Simulation summary

| formula | symmetry | measured | theory | remark | top zone-centre optical mode [cm^-1] |
|---|---|---|---|---|---|
| copper(I) iodide | P4/nmm, No. 129 | CuI (F-43m): highest zone-centre phonon = 133 cm⁻¹ (single crystal, 80 K, Raman) | optB88-vdW | without LO-TO splitting | 165 |